First-principles data

Calculations on α-BiB3O6 (C2) with r2SCAN0 yield an a-axis lattice constant of 7.045 Å, a b-axis lattice constant of 5.063 Å, a c of 6.505 Å and a unit-cell angle β of 105.40 deg. In the lab, it shows a = 7.116, b = 4.993, c = 6.508 Å (monoclinic, crystal structure from earlier work, on the paper's own axes).

Calculations on L12 CrPt3 (Pm-3m) with r2SCAN+D3 yield an a-axis lattice constant of 3.877 Å. In experiments on it, a = 3.873 Å (diffraction).

With r2SCAN+D4, we obtain for γ-disilver tungstate an a-axis lattice constant of 9.305 Å. Measurements on it find a = 9.35 Å (powder).

With rev-vdW-DF2, we obtain for magnetite (triiron tetraoxide) (Fd3̄m) an a-axis lattice constant of 8.330 Å. In experiments on it, a = 8.396 Å (spinel, powder, crystallite size 95 nm, X-ray diffraction).

With HSE06+D3, we obtain for half-Heusler titanium cobalt antimonide an a-axis lattice constant of 5.729 Å. When it is measured, a = 5.882 Å (half-Heusler, MgAgAs type, ceramic, 300 K, X-ray powder diffraction with Ge standard).

With DFT (PBE), we obtain for CeIn3 (Pm-3m) an a-axis lattice constant of 4.716 Å. When it is measured, a = 4.687 Å.

Calculations on tetragonal pentatantalum trisilicide with RPBE yield an a-axis lattice constant of 6.585 Å and a c of 12.000 Å. As measured, it has a = 9.82 Å (T1, tetragonal).

Calculations on half-Heusler titanium nickel stannide with BEEF-vdW yield an a-axis lattice constant of 5.974 Å. In the lab, it shows a = 5.94 Å (half-Heusler).

With r2SCAN meta-GGA, we obtain for AlBr₃ (aluminium tribromide) (P2₁/c) an a-axis lattice constant of 7.591 Å, a b-axis lattice constant of 7.216 Å, a c of 10.450 Å and a unit-cell angle β of 97.00 deg.

Calculations on cubic Laves phase Al₂Gd with revPBE yield an a-axis lattice constant of 7.965 Å. Measurements on it find a = 7.9 Å (Cu2Mg type).

With HSE06 hybrid DFT, we obtain for α-dicobalt silicate an a-axis lattice constant of 10.292 Å, a b-axis lattice constant of 6.012 Å and a c of 4.782 Å. Measurements on it find a = 10.302, b = 6.003, c = 4.782 Å (diffraction, on the paper's own axes).

Calculations on rutile manganous fluoride (P4₂/mnm) with vdW-DF3-opt2 yield an a-axis lattice constant of 4.874 Å and a c of 3.300 Å. When it is measured, a = 4.873 Å (rutile).

Calculations on rock-salt yttrium(III) nitride (Fm3̄m) with r2SCAN meta-GGA yield an a-axis lattice constant of 4.894 Å. Experiment gives YN (Fm-3m) a = 4.894 Å (powder).

With PBE0, we obtain for trirutile zinc tantalate an a-axis lattice constant of 4.742 Å and a c of 9.192 Å.

With optB86b-vdW, we obtain for YNi₂B₂C (yttrium nickel borocarbide) (I4/mmm) an a-axis lattice constant of 3.528 Å and a c of 10.367 Å. In experiments on it, a = 3.527, c = 10.553 Å (100 K).

With DFT (PBE), we obtain for NaLuS₂ (sodium lutetium sulfide) (R3̄m) an a-axis lattice constant of 3.905 Å and a c of 20.027 Å. Measurements on it find a = 3.891, c = 19.85 Å (300 K, diffraction).